Q: What does M06-SX give for Ga$_3$In$_2$As$_4$Sb (space group Imm2)?
A: The calculated smallest direct gap is 0.508 eV.

Task: estimate the r2SCAN+D4 result for sodium indium iodide (Na$_4$InI$_5$) (space group Immm) (on the lattice of Na4AgI5).
Answer: calculated smallest direct gap 2.372 eV

Task: estimate the HISS result for Rb$_2$ZrCl$_2$Br$_4$ (space group C2/m) (on the lattice of Rb2TiCl2Br4).
Answer: calculated smallest direct gap 4.478 eV

Task: estimate the MVS result for HgZn$_4$Se$_3$Te$_2$ (space group Imm2).
Answer: calculated smallest direct gap 1.817 eV

Measurements on unstrained MgTe (F-43m) find a band gap of 3.5 eV (quoted in the Experimental column of Table 1).
Task: estimate the M06-SX result for magnesium telluride (MgTe) (space group Fm-3m) (+4.5% biaxial strain in the (111) plane, other dimensions held).
Answer: calculated smallest direct gap 2.457 eV

As measured, SnTe (NaCl type, Fm-3m) has a band gap of 0.18 eV (300 K).
Q: What does DFT (r2SCAN) give for SnTe (space group Pnma) (remark: doubtful)?
A: The calculated smallest direct gap is 1.031 eV.

Q: What does r2SCAN0+SOC give for calcium aluminum tin oxide (CaAl$_2$SnO$_6$) (space group R3)?
A: The calculated smallest direct gap is 5.517 eV.

Q: What does rVV10 give for YTiNO$_2$ (space group I2$_1$2$_1$2$_1$)?
A: The calculated smallest direct gap is 1.573 eV.

Task: estimate the DFT (LDA) result for cesium magnesium zinc arsenide (CsMgZn$_3$As$_3$) (space group Pmm2) (remark: doubtful: the gap is so narrow that the bands may be crossed or inverted).
Answer: calculated smallest direct gap 0.108 eV

Q: What does GW (G0W0 from r2SCAN) give for potassium iridium sulfide (KIrS$_2$) (space group P3m1)?
A: The calculated smallest direct gap is 2.005 eV.

As measured, Al0.5In0.5P (alloy, F-43m) has a smallest direct gap of 2.69 eV (film, 5 K).
Q: What does DD-r2SCANH give for InAlP2 (space group P3m1) (at 1 GPa)?
A: The calculated smallest direct gap is 2.667 eV.

Q: What does rVV10 give for Mo$_2$SSe$_2$Te (space group Pm) (-2% biaxial strain in the (001) plane)?
A: The calculated smallest direct gap is 1.124 eV.

Task: estimate the HISS+SOC result for tetragonal NbSbP2O10 (space group P4mm, #99) ((001)-plane biaxial strain: +1.6%).
Answer: calculated smallest direct gap 4.001 eV

Q: What does HSEsol+SOC give for GaPSe$_4$ (space group P-42c)?
A: The calculated smallest direct gap is 2.679 eV.

Q: What does DFT (r2SCAN) give for In$_2$SnTeO$_8$ (space group Cmmm) (at 2 GPa)?
A: The calculated smallest direct gap is 1.455 eV.

Task: estimate the HLE17 result for CdGaAsS (space group R3m).
Answer: calculated smallest direct gap 0.917 eV

Q: What does DFT-PBEsol give for potassium lithium arsenide (KLi$_2$As) (space group R3m)?
A: The calculated smallest direct gap is 0.283 eV.

Task: estimate the hybrid DFT (HSE06) result for SrPdCl6 (space group R-3).
Answer: calculated smallest direct gap 2.548 eV

Task: estimate the LDA+SOC result for SrPdF6 (space group R-3).
Answer: calculated smallest direct gap 2.117 eV

Q: What does optB86b-vdW give for Fr2PdH6 (space group Fm-3m)?
A: The calculated smallest direct gap is 3.247 eV.

Task: estimate the hybrid DFT (HSE06) result for SnGe$_7$Si$_4$ (space group P1) (-0.8% biaxial strain in the (001) plane).
Answer: calculated smallest direct gap 1.127 eV

Measurements on Al0.2Ga0.8Sb (alloy, F-43m) find a band gap of 0.94 eV (300 K, cast ingot, p-type 8.6e17 to 2.8e18 cm-3, optical).
Task: estimate the hybrid DFT (HSE06) result for gallium aluminum antimonide (Ga$_4$AlSb$_5$) (space group Imm2) (+6.75% shear strain between [001] and [010]).
Answer: calculated smallest direct gap 0.662 eV, energy relative to the unstrained cell 17.86 meV/atom and shear stress 2.919 GPa

Task: estimate the hybrid DFT (HSE06) result for Ga$_2$AlPAs$_2$ (space group Imm2).
Answer: calculated smallest direct gap 2.042 eV

Q: What does DD-r2SCANH give for scandium gallium aluminum nitride (Sc$_4$GaAl$_3$N$_8$) (space group R3m)?
A: The calculated smallest direct gap is 2.287 eV.